Computed values

Calculations on Bi10Mo3O24 (space group #5) with r2SCAN yield a refractive index n for polarisation along θ = 1° from z, φ = 180° from x of 2.243, a refractive index for light polarized along the b axis of 2.262 and a refractive index n for polarisation along θ = 89° from z, φ = 0° from x of 2.296. With r2SCAN, we obtain for Zr2Pt2AlBi (space group I-42d) an ordinary index of refraction no (E ⊥ c) of 4.156 and a refractive index nc (E ∥ c) of 4.177. Calculations on lanthanum(III) fluoride (LaF3) (space group #185) with r2SCAN yield an ordinary index of refraction no (E ⊥ c) of 1.664 and a refractive index nc (E ∥ c) of 1.660. As measured, LaF3 (P-3c1) has a refractive index of 1.592 (single crystal, at 1064 nm, in the basal plane, 300 K) and a refractive index of 1.6487 (at 253.65 nm, along c). Calculations on Bi2O2(SO3) (space group P1) with r2SCAN yield a refractive index n for polarisation along θ = 29° from z, φ = 25° from x of 2.163, a refractive index n for polarisation along θ = 88° from z, φ = 119° from x of 2.277 and a refractive index n for polarisation along θ = 61° from z, φ = −150° from x of 2.332. Calculations on Ba2InSbS5 (space group #36) with r²SCAN and r²SCAN+rVV10 yield a n (E ∥ a) of 2.734, a refractive index for light polarized along the b axis of 2.439 and a refractive index nc (E ∥ c) of 2.438. Calculations on BaZn(BO3)F (space group #174) with r2SCAN yield an ordinary index of refraction no (E ⊥ c) of 1.718 and a refractive index nc (E ∥ c) of 1.673. With r2SCAN, we obtain for La2ZnTi3O10 (space group #119) an ordinary index of refraction no (E ⊥ c) of 2.322 and a refractive index nc (E ∥ c) of 2.248. With r2SCAN, we obtain for monocalcium gallate (CaGa2O4) (space group #40) a n (E ∥ a) of 1.772, a refractive index for light polarized along the b axis of 1.778 and a refractive index nc (E ∥ c) of 1.814. Measurements on CaGa2O4 (phase not stated) find a refractive index of 1.751 (at 589 nm, least principal value). Calculations on Cu2GaBSe4 (space group #82) with r2SCAN yield an ordinary index of refraction no (E ⊥ c) of 2.998 and a refractive index nc (E ∥ c) of 3.011. Calculations on C12H6N4O2Zn (space group Pc) with r2SCAN yield a refractive index n for polarisation along θ = 41° from z, φ = 0° from x of 1.505, a refractive index n for polarisation along θ = 49° from z, φ = 180° from x of 1.842 and a refractive index for light polarized along the b axis of 2.073. Calculations on cristobalite-type BPO4 (space group I-4) with r2SCAN yield an ordinary index of refraction no (E ⊥ c) of 1.588 and a refractive index nc (E ∥ c) of 1.595. When it is measured, the refractive index is 1.6059 (in the basal plane, ordinary index at 400 nm) and the refractive index is 1.6117 (along c, extraordinary index at 400 nm). Calculations on InSbSe (space group Pm) with r²SCAN and r²SCAN+rVV10 yield a refractive index n for polarisation along θ = 82° from z, φ = 0° from x of 2.598, a refractive index n for polarisation along θ = 8° from z, φ = 180° from x of 2.762 and a refractive index for light polarized along the b axis of 3.002. Calculations on Bi2OS2 (space group #36) with r2SCAN yield a n (E ∥ a) of 3.369, a refractive index for light polarized along the b axis of 3.151 and a refractive index nc (E ∥ c) of 2.925. With r2SCAN, we obtain for strontium gallate (SrGa2O4) (space group #4) a refractive index n for polarisation along θ = 9° from z, φ = 180° from x of 1.764, a refractive index for light polarized along the b axis of 1.784 and a refractive index n for polarisation along θ = 81° from z, φ = 0° from x of 1.791. With r2SCAN, we obtain for germanium(IV) oxide (GeO2) (space group #5) a refractive index n for polarisation along θ = 50° from z, φ = 0° from x of 1.611, a refractive index for light polarized along the b axis of 1.613 and a refractive index n for polarisation along θ = 40° from z, φ = 180° from x of 1.619. Measurements on GeO2 (quartz type, P3121) find a refractive index of 1.697 (single crystal, at 589 nm, in the basal plane). With r2SCAN, we obtain for CuAu-ordered Ga0.5Al0.5As an ordinary index of refraction no (E ⊥ c) of 3.120 and a refractive index nc (E ∥ c) of 3.118. With r²SCAN and r²SCAN+rVV10, we obtain for Ba4BiPO (space group #107) an ordinary index of refraction no (E ⊥ c) of 2.862 and a refractive index nc (E ∥ c) of 2.774. Calculations on MgIn2HfO6 (space group #146) with r2SCAN yield an ordinary index of refraction no (E ⊥ c) of 2.034 and a refractive index nc (E ∥ c) of 1.975. With r2SCAN, we obtain for beryllium ammonium phosphate (NH4BePO4) (space group #33) a n (E ∥ a) of 1.584, a refractive index for light polarized along the b axis of 1.563 and a refractive index nc (E ∥ c) of 1.568. With r2SCAN, we obtain for SrBi2O4 (space group #80) an ordinary index of refraction no (E ⊥ c) of 2.136 and a refractive index nc (E ∥ c) of 2.135. With r2SCAN, we obtain for CaAgInF6 (space group #102) an ordinary index of refraction no (E ⊥ c) of 1.503 and a refractive index nc (E ∥ c) of 1.532. With r2SCAN, we obtain for BaAg2SnSeS3 (space group #1) a refractive index n for polarisation along θ = 88° from z, φ = 47° from x of 2.388, a refractive index n for polarisation along θ = 51° from z, φ = −44° from x of 2.554 and a refractive index n for polarisation along θ = 39° from z, φ = 139° from x of 2.637. With r2SCAN, we obtain for K2Be2Si6O15 (space group Cmc21) a n (E ∥ a) of 1.531, a refractive index for light polarized along the b axis of 1.526 and a refractive index nc (E ∥ c) of 1.528. With r²SCAN and r²SCAN+rVV10, we obtain for In3AsP2 (space group #9) a refractive index n for polarisation along θ = 73° from z, φ = 0° from x of 3.238, a refractive index for light polarized along the b axis of 3.238 and a refractive index n for polarisation along θ = 17° from z, φ = 180° from x of 3.239. With r2SCAN, we obtain for Al2GeO4 (space group #40) a n (E ∥ a) of 1.773, a refractive index for light polarized along the b axis of 1.703 and a refractive index nc (E ∥ c) of 1.816. Calculations on BaAu2F8 (space group #82) with r2SCAN yield an ordinary index of refraction no (E ⊥ c) of 1.642 and a refractive index nc (E ∥ c) of 1.542. With r2SCAN, we obtain for 21R-carborundum (space group #160) an ordinary index of refraction no (E ⊥ c) of 2.558 and a refractive index nc (E ∥ c) of 2.592. Experiment gives SiC (6H, P63mc) a refractive index of 2.68 (at 620 nm, along c, 293 K). Experiment gives SiC (phase not stated) a refractive index of 2.647 (at 589 nm, in the basal plane). With r²SCAN and r²SCAN+rVV10, we obtain for CdAlSbTe (space group #160) an ordinary index of refraction no (E ⊥ c) of 2.973 and a refractive index nc (E ∥ c) of 3.034. With r2SCAN, we obtain for cesium beryllium borate fluoride (CsBe2(BO3)F2) (space group #155) an ordinary index of refraction no (E ⊥ c) of 1.515 and a refractive index nc (E ∥ c) of 1.457. Calculations on caesium dithionate (Cs2S2O6) (space group #186) with r2SCAN yield an ordinary index of refraction no (E ⊥ c) of 1.522 and a refractive index nc (E ∥ c) of 1.539. In the lab, Cs2S2O6 (P63mc) shows a refractive index of 1.523 (at 589 nm, in the basal plane) and a refractive index of 1.5438 (at 589 nm, along c). With r2SCAN, we obtain for Cu2SiSe2S (space group #36) a n (E ∥ a) of 3.003, a refractive index for light polarized along the b axis of 2.895 and a refractive index nc (E ∥ c) of 3.097. Calculations on Ag2S3 (space group #43) with r²SCAN and r²SCAN+rVV10 yield a n (E ∥ a) of 2.978, a refractive index for light polarized along the b axis of 2.584 and a refractive index nc (E ∥ c) of 2.398.